Calculated properties

formula  space group  system  theory  theoretical bandgap energy [eV]  experiment
NbTi  I4/mmm  -  hybrid DFT (HSE06)  0.0  -
Al3AsSb2  P3m1  at 1 GPa  DFT (PBEsol)  0.4  -
SnPbSSe  R-3m  -  SCAN0  0.8  -
MgF2  Pa-3  -  hybrid DFT (HSE06)  9.4  MgF2 (P42/mnm): band gap = 12.4 eV (reflectance)
In2B2P3Sb  R3m  -  BLYP  0.0  -
Zn3HgSe3Te  R3m  -  r²SCAN+rVV10  0.6  -
Fr2NaGaF6  Fm-3m  -  r²SCANh  7.6  -
TiMoReS6  Cm  -  HSE06+D3(BJ)  0.0  -
InAgMg2S4  Cm  -  SCAN0  2.6  -
fluorite-type CoSi2  Fm-3m  -1% biaxial strain in the (111) plane  hybrid DFT (HSE06)  0.0  -
YLaRbKTe4  P2/m  +1.6% biaxial strain in the (001) plane, other dimensions held  DFT (LDA)  1.4  -
AgSrSb  P-6m2  -  hybrid DFT (HSE06)  0.0  -
Mo3S4SeTe  Cm  -  r²SCAN+D3(BJ)  0.9  -
rock-salt TaC  Fm-3m  +1.6% biaxial strain in the (110) plane  DFT (r2SCAN)  0.0  -
TlHfS2Cl  P21/m  +1.5% uniaxial strain along [010]  GW (G0W0@HSE06)  2.7  -
TaTiRu4Rh2  P4/mmm  -  DFT (PBEsol)  0.0  -